Simulation summary

Crystal & Symmetry & Theory & Volume [Å³/atom] & measured \\
\hline
InGa5As6 & Cm & DFT-PBE & 25 & - \\
In$_{2}$Sc$_{2}$Se$_{3}$Te$_{3}$ & Imm2 & DFT-PBEsol & 27 & - \\
MgHfN$_{2}$ & I$\bar{4}$2d & DFT-PBE & 14 & - \\
CdZnAl$_{2}$Ga$_{2}$O$_{8}$ & C2/m & DFT-PBE & 11 & - \\
ordered CdSe$_{0.5}$S$_{0.5}$ & P$\bar{4}$m2 & DFT (LDA) & 26 & - \\
Sb$_{2}$AsS$_{2}$ & C2/m & PET-OMAD-S (machine-learned potential) & 23 & volume 24.04 Å³/atom (diffraction) \\
CaNi$_{2}$P$_{2}$ & I4/mmm & DFT-PBEsol & 14 & - \\
ordered Sn$_{0.375}$Si$_{0.375}$Ge$_{0.25}$ & P1 & SevenNet-0 (machine-learned potential) & 25 & - \\